First-principles data

HoSc₃Se (Pbcm) by r²SCAN (remark: 4f moments left out; the magnetic order is undecided) => total magnetic moment per atom 0.00 Bohr magnetons per atom
Y2PdGa (P21/m), (10-1) surface by r²SCAN => γ_surf 0.96 J/m²
KBi₂ (P2₁/m) by r2SCAN+rVV10 => shear modulus 8 GPa, Young's modulus 21 GPa
ScHf4Mo4Sn3B12 (P-3m1), (0001) surface by the study of adsorption in HSE06+D4 (starting from r2SCAN's structures) => H adsorption energy (HSE06+D4) 0.48 eV, ΔΔE_ads(H − CO) with the D4-corrected HSE06 hybrid functional 1.41 eV
Bi₃SbS₆ (Cm) by the RPA on parting layers (on PBEsol's orbitals, with r2SCAN+rVV10's spacing and relaxation) => RPA exfoliation energy 19.5 meV/Å^2
CsAgTeS₃ (P2₁/c) by r2SCAN+rVV10 => formation energy per atom -0.53 eV/atom
γ′-V₂O₅ by r2SCAN+U => frequency of the most intense infrared-active mode 731 cm^-1, maximum IR mode intensity 2934 km/mol per formula unit, total IR intensity per unit volume 147.98 km/mol per Å³, relative contribution of the strongest band to the total infrared intensity 21 %, frequency of the highest optical mode at q = 0 neglecting LO–TO splitting 1084 cm^-1; vs experimental value: V2O5 (layered V2O5 (PDF 41-1426), Pmmn): highest zone-centre phonon 996 cm⁻¹ (powder, operando Raman spectroscopy)
Ga₂Ge₂O₇ (P2₁/c) by r²SCAN => crystallographic density D_x 5.54 g/cm3, ΔE vs. competing phases 48 meV/atom, E_coh per atom 4.92 eV/atom
Mg₂MnNi₂Cu (Cmcm), (001)-oriented surface by r²SCAN => work function φ 3.48 eV
NaTaW₃O₁₂ (C2/c) by SCAN => formation energy per atom -2.44 eV/atom
Na₂SiS₃ (Cmc2₁), (100)-oriented surface by r²SCAN => ionization potential 5.09 eV
Zr₂C (R3̄m) by r2SCAN+rVV10 => crystallographic density D_x 6.26 g/cm3, ΔE vs. competing phases 24 meV/atom, E_coh per atom 7.29 eV/atom, DOS at E_F 0.53 per eV per atom
TaCoSi (Pnma) by RPBE (remark: −1.79 eV on another face) => ΔE_N (RPBE) -1.04 eV
calcite-type ScBO₃ (R3̄c) by r²SCAN => self-trapping energy E_ST for electrons 0.45 eV, depth of the electron polaron state below the conduction band minimum 1.46 eV, Sc-site electron polaron level below the conduction band edge 1.46 eV
CaLu2ZrSeS5 (Cm) by r2SCAN+rVV10 => V/N 24.8 A^3/atom
orthorhombic MgGeN₂ by r2SCAN+rVV10 => incompressibility 165 GPa
Na₂PoO₄ (Pbcn), Cuᵢ by r²SCAN => binding energy of a single interstitial Cu atom 0.93 eV, V(host + one Cu atom) − V(host) 2.0 Å^3, change in total magnetic moment of the cell on adding one Cu atom 1 Bohr magnetons
Be₂GeTe₄ (I4̄) by r2SCAN+rVV10 => crystallographic density D_x 5.39 g/cm3, ΔE vs. competing phases 38 meV/atom, E_coh per atom 3.37 eV/atom
Ca₂FeAlO₆ (P2₁/c) by r²SCAN => shear modulus 106 GPa, Young's modulus 269 GPa
ZnIn₂GeN₄ (I4̄) by r²SCAN => shear modulus 74 GPa, Young's modulus 192 GPa
Sc₂Ga₄O₉ (P6₃cm) by r²SCAN => calculated E_g (direct) 3.36 eV
Ca₃Sn₂O₇ (Cmc2₁), (100)-oriented surface by r²SCAN => γ_surf 0.96 J/m²
Mn₂Co₃Sb₂ (R3m) by r²SCAN => shear modulus 82 GPa, Young's modulus 207 GPa
Nb₁₁VB₂₃H (P1) by r²SCAN => incompressibility 288 GPa